Calculations on YCuSi (space group P-6m2) with GGA-PBEsol yield a basal-plane ρλ of 21.54 10⁻¹⁶ Ω m² and a ρ0λ along c of 6.092 10⁻¹⁶ Ω m².

With HSE06, we obtain for Al4SiGe3P4 (space group Cm) (biaxially strained by +2% in the (001) plane, cell otherwise fixed) a theoretical min. direct gap of 1.221 eV.

Calculations on RuGe2 (space group I4/mcm) with GAM yield an electronic DOS in a window of about ±0.4 eV centered on the Fermi energy of 0.579 states/eV per atom.

Calculations on SnHfS2Se2 (space group P3m1) (lattice parameters set to SnPtS2Se2 values) with HSE06 yield a theoretical min. direct gap of 1.938 eV.

Calculations on LiCdAlTe3 (space group Cm) with MACE-MPA-0 (machine-learned potential) (remark: without LO-TO splitting) yield a highest phonon wavenumber at q = 0 (without LO–TO splitting) of 339 cm^-1.

With DD-RSH-CAM, we obtain for ZnTe (space group F-43m) (+2.4% uniaxial strain along [001], other dimensions held) a theoretical energy band gap of 2.24 eV. Measurements on unstrained ZnTe (F-43m) find a band gap of 2.26 eV.

With HSE06, we obtain for In2SbGaAlAs5 (space group Cm) (uniaxial [001] strain of +4.5%) a theoretical energy band gap of 0.59 eV.

Calculations on zinc-blende ZnSe (space group F-43m) with GGA-PBEsol yield a directionally averaged lattice thermal conductivity κL at room temperature of 20.04 W/mK and an average lattice thermal conductivity of the isotopically pure crystal at room temperature of 21.10 W/mK. In experiments on it, the thermal conductivity is 19 W/(m K) (sphalerite).

Calculations on LaLuS2 (space group R-3m) with r²SCAN yield a lowest ω_opt(Γ) (< 0 if imaginary) of 86.22 cm^-1, a ρab (phonon-limited, 300 K) of 19.88 μΩ·cm, a c-axis ρe-ph at room temperature of 23.26 μΩ·cm, an electron-phonon interaction constant lambda of 0.399 and an average distance an electron travels between collisions at room temperature of 7.463 nm.

With PET-OMat-S (machine-learned potential), we obtain for NbPtGe (space group P21/m) an atomic volume of 16.6 A^3/atom.

With HSE06, we obtain for MnNi3S4 (space group P-43m) (-2.25% biaxial strain in the (110) plane, other dimensions held) an electronic DOS in a window of about ±0.2 eV centered on the Fermi energy of 0.337 states/eV per atom, a strain energy per atom of 9.481 meV atom⁻¹ and an average in-plane normal stress (+ tensile, − compressive) of -4.287 GPa.

Calculations on Ba2RuSnO6 (space group P4/mmm) with MACE-MPA-0 (machine-learned potential) yield an atomic volume of 14.1 A^3/atom.

Calculations on Rb2SeBr4 (space group I4/mmm) ((110) plane strained biaxially by -1%) with SG4 (remark: without LO-TO splitting) yield a highest phonon wavenumber at q = 0 (without LO–TO splitting) of 183 cm^-1.

With GGA-PBEsol, we obtain for SrCaPI (space group R3m) a theoretical energy band gap of 1.46 eV.

With HSE06, we obtain for RbScZnBr4Cl2 (space group C2) a formation energy from the elements of -1.77 eV atom⁻¹.

With r²SCAN, we obtain for Ti4AuAsO2 (space group P-6m2) a ρab (phonon-limited, 300 K) of 102.1 μΩ·cm, a c-axis ρe-ph at room temperature of 200.1 μΩ·cm, an electron-phonon interaction constant lambda of 0.820 and an average distance an electron travels between collisions at room temperature of 2.406 nm.